## tetragonal HgCdZn₆Se₈ [P4̄2m]
DFT-PBEsol results
reciprocal of the direction-averaged inverse hole effective mass: 0.176 m_0
arithmetic mean of the Voigt and Reuss shear moduli: 24.00 GPa
modulus of elasticity (Hill average): 63.68 GPa
second-order elastic constant C11: 81.04 GPa
second-order elastic constant C12: 51.39 GPa

## monoclinic Ag₃InGa₂O₆ [C2/m]
MACE-MPA-0 (machine-learned potential) results
transverse elastic wave velocity in the polycrystal: 2.637 km/s
θD from elastic constants: 370.1 K

## V7Re [I4/mmm]
DFT-PBEsol results
bulk elastic modulus: 222 GPa

## ScPdAg [Cmcm], +3% shear strain between [010] and [100]
HSE12s results
average DOS within approximately ±0.2 eV of the Fermi level: 0.358 states/eV per atom
strain energy: 2.592 meV/atom
τ_shear: 1.607 GPa

## CrN2 [P63/mmc]
SOGGA11 results
remark: without LO-TO splitting
top zone-centre optical mode: 1215 1/cm

## CaCo2Ge2 [I4/mmm]
DFT (r2SCAN) results
remark: without LO-TO splitting
top zone-centre optical mode: 305 1/cm

## Ti6AlInN2 [Fm-3m]
vdW-DF-cx results
average volume per atom: 14 Å³/atom

## C54 titanium disilicide [Fddd], under uniaxial strain of +2.4% in the [001] direction, other dimensions fixed
DFT (LDA) results
average DOS within approximately ±0.2 eV of the Fermi level: 0.396 states/eV per atom

## tetragonal In₂Al₂PAs₃ [P4̄m2], +2% biaxial strain parallel to (110)
rev-vdW-DF2 results
strain energy: 5.476 meV/atom
mean in-plane stress (negative in compression): 1.671 GPa

## monoclinic Cs₂Li₂ThO₄ [C2/m], in the unit cell of Rb₂Li₂ThO₄
hybrid DFT (HSE06) results
calculated minimum direct band gap: 4.230 eV

## VRu2Si [Fm-3m], at 7.5 GPa
r²SCAN-L results
remark: not the ground state
net spin moment: 0.2 μ_B/atom

## tetragonal MnRh₂Al₃ [P4/mmm], -0.75% biaxial strain parallel to (001)
SevenNet-0 (machine-learned potential) results
remark: without LO-TO splitting
top zone-centre optical mode: 364 1/cm

## orthorhombic CaB₂O₄ (calcium metaborate) [Cccm]
r²SCAN+D3(BJ) results
lowest optical-branch frequency at the BZ center (negative for an imaginary mode): 111.5 1/cm
mean clamped-ion dielectric constant: 2.842
polarization-averaged long-wavelength refractive index: 1.686

## V3Pd [Cmmm]
DFT-PBEsol results
average volume per atom: 13 Å³/atom
observed: V3Pd (Pm-3n): volume = 14.07 Å³/atom (diffraction)

## Hf2Pt2Se7Te [P3m1]
rVV10 results
average volume per atom: 25 Å³/atom

## tetragonal WRu₃Al₂ [P4/mmm], +2% biaxial strain parallel to (100)
DFT-PBEsol results
average volume per atom: 14 Å³/atom

## orthorhombic Rb₂TlPO₄ [Imm2], in the unit cell of K₂TlPO₄
GW (G0W0@r²SCAN) results
calculated minimum direct band gap: 6.099 eV

## Ba2SeH2 [P-3m1]
BEEF-vdW results
formation enthalpy: -1.2 eV atom⁻¹

## Hf3S2SeTe3 [R3]
rVV10 results
second-order elastic constant C33: 40.46 GPa
second-order elastic constant C44: 10.37 GPa
Poisson's ratio νH in the Hill approximation: 0.242

## Zn4S2SeTe [Cm], on the lattice of Sn4S2SeTe
optB86b-vdW results
calculated minimum direct band gap: 0.786 eV

## rhombohedral RbLaTl₂Br₆ [R3]
evGW@r²SCAN results
calculated minimum direct band gap: 6.871 eV

## monoclinic Ge₂TeSe [Pm]
DFT (LDA) results
calculated band-gap energy: 0.0 eV

## rhombohedral MgAl₂SnO₆ [R3], +1% biaxial strain parallel to (0001)
DFT (r2SCAN) results
remark: without LO-TO splitting
top zone-centre optical mode: 699 1/cm

## BaCaAs2 [P-6m2]
hybrid DFT (HSE06) results
calculated band-gap energy: 0.5 eV